Cr3Ga4 (C2/m): theory against experiment

Density: calculated: DFT-r2SCAN 6.66 g/cm³ | experiment: 7.01 g/cm³ (Fe3Ga4 type, monoclinic, direct density measurement)
Volume: calculated: DFT-r2SCAN 15.5 Å³/atom | experiment: 14.53 Å³/atom (diffraction)